DFT results

Formula & Symmetry & Theory & Calculated band gap [eV] & measured \\
\hline
O2PdRh delafossite & - & WC+SOC & 0.00 & band gap = 0 eV (metallic, no gap) \\
Sr2GeO4 & Ama2 & r²SCAN & 3.97 & - \\
CdMgO4Zn2 & R3m, rhombohedral & HSE & 1.85 & - \\
KHF2 & R-3m & DFT-LDA & 6.38 & - \\